Simulation summary

At the PBEsol level, HgAsSb (space group P3m1) (+2% biaxial strain in the (0001) plane) shows a cell volume per atom of 25.2 Å3/atom.
At the PET-OMAD-S (machine-learned potential) level, Rh4CuAl3 (space group Pmmm) (at 1.5 GPa) shows a cell volume per atom of 12.8 Å3/atom.
At the PBEsol level, CaTlInPbCl₆ (space group R3) shows a cell volume per atom of 30.8 Å3/atom.
According to PET-OMat-S+D3(BJ) (machine-learned potential), C₄H₆O₂ (space group P2₁/c) has a cell volume per atom of 8.6 Å3/atom. When it is measured, the volume is 8.96 Å³/atom (180 K, diffraction).
According to MS-B86bl, Au₂In₂SnSb (space group R3m) has a cell volume per atom of 24.5 Å3/atom.
According to HSE06, AsF₃ (space group P6₃/mmc) has a cell volume per atom of 10.6 Å3/atom.
According to PBEsol, Ca2Pd4AgSb3 (space group P-4m2) has a cell volume per atom of 21.3 Å3/atom.
At the MACE-MPA-0 (machine-learned potential) level, InPSTe₂ (space group Imm2) shows a cell volume per atom of 28.1 Å3/atom.
According to MACE-MPA-0 (machine-learned potential), TiNbSi4 (space group C2/m) (+1.5% biaxial strain in the (001) plane) has a cell volume per atom of 14.9 Å3/atom.
At the PBEsol level, U2RhCd8 (space group P4/mmm) shows a cell volume per atom of 21.9 Å3/atom.
According to PET-OMAD-S (machine-learned potential), Hg₂Sn₂AsSb₃ (space group C2) has a cell volume per atom of 32.5 Å3/atom.
At the PET-MAD-S 1.6 (machine-learned potential) level, KVN₂ (space group Fd3̄m) shows a cell volume per atom of 17.3 Å3/atom.
At the PET-OMat-S (machine-learned potential) level, NaYCo₄O₈ (space group F4̄3m) (-2% biaxial strain in the (001) plane) shows a cell volume per atom of 10.6 Å3/atom.
According to HSE06, Na₂IrF₆ (space group P3̄1m) (+1% biaxial strain in the (0001) plane) has a cell volume per atom of 13.7 Å3/atom.
At the r²SCAN level, YPdCd (space group P6̄2m) shows a cell volume per atom of 21.6 Å3/atom.
At the r²SCAN level, Ti₃ZnN₂ (space group P6₃/mmc) shows a cell volume per atom of 11.9 Å3/atom.
According to MACE-MPA-0 (machine-learned potential), MgSnP₂O₈ (space group C2/m) has a cell volume per atom of 12.0 Å3/atom.
According to AM05, Ti₇GaN₂ (space group Fm3̄m) has a cell volume per atom of 13.7 Å3/atom.
At the WC level, BaPdZn₃ (space group Pm3̄m) (at 6 GPa) shows a cell volume per atom of 21.1 Å3/atom.
At the PBEsol0 level, Sc₂In₂GaN₅ (space group R3̄m) shows a cell volume per atom of 11.1 Å3/atom.
According to LDA, GaVO₄ (space group Pnc2) has a cell volume per atom of 9.5 Å3/atom.
At the MACE-MPA-0 (machine-learned potential) level, Ti3PdPt2Si3 (space group P3m1) shows a cell volume per atom of 17.4 Å3/atom.
According to PBEsol, full-Heusler MnCo₂Al (-0.8% biaxial strain in the (110) plane) has a cell volume per atom of 11.0 Å3/atom.
At the PBEsol level, ZnIn₂ (space group Fm3̄m) shows a cell volume per atom of 22.9 Å3/atom.